{"formula": "CuBr", "case": "isolated sheet, lattice fixed to that of CuI", "xc": "GFN1-xTB (tight binding)", "remark": "without LO-TO splitting", "highest phonon wavenumber at q = 0 (without LO–TO splitting) [cm⁻¹]": 154}
{"formula": "Y11Fe4In9", "sg": "Cmmm, orthorhombic", "xc": "GGA-PBE", "a [Å]": 14.39, "b [Å]": 21.55, "c-axis length [Å]": 3.732}
{"formula": "delafossite InAgO2", "sg": "R-3m", "case": "on the lattice of LuAgO2", "xc": "GGA-PBEsol", "mean nearest-neighbour distance [Å]": 2.097, "In-site bond length averaged over the 6 nearest neighbours [Å]": 2.213}
{"formula": "AuAlTe2", "sg": "P3m1", "case": "-1.2% biaxial strain in the (0001) plane", "xc": "r2SCAN+D3(BJ)", "computed Eg [eV]": 0.00}
{"formula": "simple cubic Bi", "sg": "Pm-3m", "xc": "TPSS", "c44 [GPa]": 4.09}
{"formula": "Ge2As2Te5", "sg": "P-3m1, trigonal", "xc": "rVV10", "computed minimum vertical band gap [eV]": 0.413}
{"formula": "TiSnS2Se2", "case": "sheet, +4.5% biaxial strain in its plane", "xc": "GGA-PBE", "N(EF) [states/eV per atom]": 0.234, "strain energy [meV per atom]": 29.39, "mean normal membrane stress (tension positive) [N/m]": 2.476}
{"formula": "ordered In0.25Ga0.75As", "sg": "Cm, monoclinic", "case": "(100) biaxial strain, ε = -0.8%", "xc": "PBE+D3(BJ)", "strain energy [meV per atom]": 1.374, "average in-plane normal stress (+ tensile, − compressive) [GPa]": -1.147}
{"formula": "InGaAl2O6", "sg": "Cm, monoclinic", "xc": "GGA-PBE", "conduction-band effective mass [m₀]": 0.29}
{"formula": "ordered Ga0.75Al0.25N", "sg": "P-43m, cubic", "xc": "HSE06@PBE", "computed minimum vertical band gap [eV]": 3.844, "observed": "Ga0.75Al0.25N (alloy, P63mc): band gap = 3.95 eV (film, 106 nm, 300 K, spectroscopic ellipsometry)"}
{"formula": "SnCdSSe", "case": "isolated sheet, biaxial strain ε∥ = +0.8%", "xc": "HSE", "computed Eg [eV]": 1.17}
{"formula": "In2Te5", "sg": "I4/m, tetragonal", "xc": "SCAN", "computed Eg [eV]": 1.26}
{"formula": "GaTe", "case": "sheet", "xc": "PBE+D3(BJ)", "electron affinity (EA) [eV]": 3.79}
{"formula": "BaCdF2Cl2", "sg": "R-3m, rhombohedral", "case": "lattice fixed to that of BaHgF2Cl2", "xc": "PET-OMAD-S+D3(BJ) (machine-learned potential)", "remark": "without LO-TO splitting", "highest phonon wavenumber at q = 0 (without LO–TO splitting) [cm⁻¹]": 338}
{"formula": "In3Sb3SeTe8", "sg": "Cm, monoclinic", "case": "(001) biaxial strain, ε = -1.6%", "xc": "PBE+D3(BJ)", "computed Eg [eV]": 0.00}
{"formula": "Au2PTe3I2", "sg": "Pm, monoclinic", "case": "(001) biaxial strain, ε = -2%", "xc": "GGA-PBE", "N(E) within ~0.2 eV of EF [states/eV per atom]": 0.329, "strain energy [meV per atom]": 5.277, "average in-plane normal stress (+ tensile, − compressive) [GPa]": -1.383}
{"formula": "moncheite (PtTe2)", "xc": "PBE+D3(BJ)", "volume per atom [Å3/atom]": 24.0, "observed": "volume = 24.43 Å³/atom (diffraction)"}
{"formula": "fcc Pt", "xc": "GGA-PBE", "volume per atom [Å3/atom]": 15.6, "observed": "volume = 15.09 Å³/atom (diffraction)"}
{"formula": "FeSbS2Te2", "sg": "P-6m2, hexagonal", "xc": "r²SCAN", "total magnetic moment per atom [μB/atom]": 0.32}
{"formula": "Pb3SeO6", "sg": "Cmcm", "xc": "rVV10", "volume per atom [Å3/atom]": 19.5}
{"formula": "Sn2ZrGeO8", "sg": "Pmm2, orthorhombic", "xc": "AM05", "volume per atom [Å3/atom]": 11.0}
{"formula": "MgS", "sg": "P6_3mc, hexagonal", "case": "(0001) biaxial strain, ε = -1%", "xc": "PET-OMat-S (machine-learned potential)", "strain energy [meV per atom]": 1.457, "average in-plane normal stress (+ tensile, − compressive) [GPa]": -1.015}
{"formula": "K4NiBi2", "sg": "C222_1, orthorhombic", "xc": "GGA-PBE", "highest spin moment of any atom [μ_B]": 0.810}
{"formula": "tetragonal WO3", "sg": "P4/ncc, tetragonal", "case": "ε_[110] = +1.5%, uniaxial", "xc": "GGA-PBEsol", "mean strain normal to the load axis [%]": 0.309}